First-principles data

Task: estimate the DFT (PBE) result for TiSnS4 (Imma) (+0.5% uniaxial strain along [001]).
Answer: atomic volume 22.5 A^3/atom

Task: estimate the PET-OMat-S (machine-learned potential) result for TaTiMoP3 (P3m1).
Answer: VRH shear modulus G 109.2 GPa, isotropic Young's modulus in the Voigt–Reuss–Hill (VRH) scheme 270.8 GPa, single-crystal elastic constant C11 251.8 GPa, single-crystal elastic constant C12 94.44 GPa, single-crystal elastic constant C13 132.7 GPa and single-crystal elastic constant C33 388.3 GPa

Task: estimate the PET-OMAD-S (machine-learned potential) result for Mg2GeSiN4 (Pc).
Answer: atomic volume 11.2 A^3/atom

Task: estimate the GFN1-xTB (tight binding) result for SnSi5C6 (P3m1).
Answer: B0 200 GPa

Q: What does DFT (PBEsol) give for SrSc2HfO6 (Imm2) (+0.75% biaxial strain in the (001) plane)?
A: The unit-cell edge length a is 5.796 Å, the b lattice parameter is 7.992 Å, the lattice parameter c is 5.447 Å, the theoretical density is 5.950 g/cm³, the mean nearest-neighbor separation is 2.066 Å and the minimum distance from Hf to its nearest neighbors is 2.006 Å.

Task: estimate the DFT (PBE) result for hexagonal Ni2In (P6_3/mmc) (at 4 GPa).
Answer: unit-cell edge length a 4.282 Å, lattice parameter c 5.202 Å, theoretical density 9.337 g/cm³, mean nearest-neighbor separation 2.515 Å, minimum distance from Ni to its nearest neighbors 2.472 Å and longest center-to-vertex distance in the Ni coordination polyhedron 2.793 Å
Experiment gives Ni2In (β, Ni2In type, P63/mmc) at ambient pressure a = 4.179, c = 5.131 Å.

Q: What does DFT-LDA give for IrPt3Si4 (Pm) (+2.4% biaxial strain in the (010) plane)?
A: The calculated E_gap is 0.00 eV.

Task: estimate the PBE+D3(BJ) result for SnMoS2Se2 (P3m1) (+1.6% biaxial strain in the (0001) plane).
Answer: strain component in the direction normal to (0001) -1.397 %

Q: What does PBE+U give for Sr3MnSnO6 (R-3c)?
A: The ΔEf is -2.69 eV per atom.

Q: What does RPBE give for AlBN2 (P3m1) (+2.25% shear strain between [1-100] and [11-20])?
A: The lowest optical-branch frequency at the BZ center (negative for an imaginary mode) is 305.5 cm^-1.

Task: estimate the MACE-MPA-0 (machine-learned potential) result for Ag3Cu3Ga2 (P-6m2).
Answer: B0 98 GPa

Q: What does GLLB-SC give for SnBr4 (P21/c) (at 2 GPa)?
A: The calculated E_gap is 3.99 eV.

Q: What does DFT (PBE) give for CuInO2 (P4mm)?
A: The unit-cell edge length a is 4.002 Å, the theoretical density is 6.622 g/cm³, the mean nearest-neighbor separation is 2.077 Å, the minimum distance from Cu to its nearest neighbors is 2.014 Å and the longest center-to-vertex distance in the Cu coordination polyhedron is 2.014 Å.

Task: estimate the PBE+D3(BJ) result for InAl5N3As3 (P3m1) (at 6 GPa).
Answer: change in cell volume -6.777 %

Task: estimate the PBE+D3(BJ) result for WMoS2Se2 (P3m1).
Answer: unit-cell edge length a 3.214 Å, lattice parameter c 12.40 Å, theoretical density 7.512 g/cm³, mean nearest-neighbor separation 2.448 Å, minimum distance from S to its nearest neighbors 2.404 Å and longest center-to-vertex distance in the S coordination polyhedron 2.412 Å

Task: estimate the DFT-LDA result for HfGeO4 (Cmmm).
Answer: electron effective mass 0.34 m0

Task: estimate the DFT (PBE) result for Ga2Cu (P4/mmm).
Answer: unit-cell edge length a 4.200 Å, lattice parameter c 2.919 Å, theoretical density 6.548 g/cm³ and mean nearest-neighbor separation 2.557 Å
In the lab, it shows a = 2.83, c = 5.84 Å (tetragonal, cell with 3 atoms).

Q: What does r2SCAN meta-GGA give for GeBi2Sb2Se7 (P3m1) (remark: doubtful: it includes the strain energy of another functional's geometry)?
A: The ΔEf is -0.31 eV per atom.

Q: What does AM05 give for Ni (Im-3m)?
A: The atomic volume is 10.4 A^3/atom.
As measured, Ni (Fm-3m) has a volume of 10.94 Å³/atom (293 K, diffraction).

Task: estimate the PBE+rVV10L result for Sn3S2Se4 (P-3m1) (P-3m1 order with 33% unlike pairs).
Answer: calculated E_gap 0.52 eV

Q: What does DFT (PBEsol) give for Cd3HgSe4 (Pm)?
A: The ΔEf is -0.47 eV per atom.

Task: estimate the PET-OMat-S (machine-learned potential) result for Sn3As4 (P-43m).
Answer: B0 31 GPa

Q: What does PET-OMAD-S (machine-learned potential) give for SrTi2SnS6 (P4/mmm) (remark: without LO-TO splitting)?
A: The highest phonon wavenumber at q = 0 (without LO–TO splitting) is 402 cm^-1.

Q: What does optB88-vdW give for AgBiNF (P3m1)?
A: The electron effective mass is 0.75 m0.